Ba3Sn2P4 (P21/c): theory against experiment

### Volume
| source | value | notes |
|---|---|---|
| r²SCAN+rVV10 | 30.83 Å³/atom | calculated |
| DFT (r2SCAN) | 31.36 Å³/atom | calculated |
| measured | 30.63 Å³/atom | diffraction |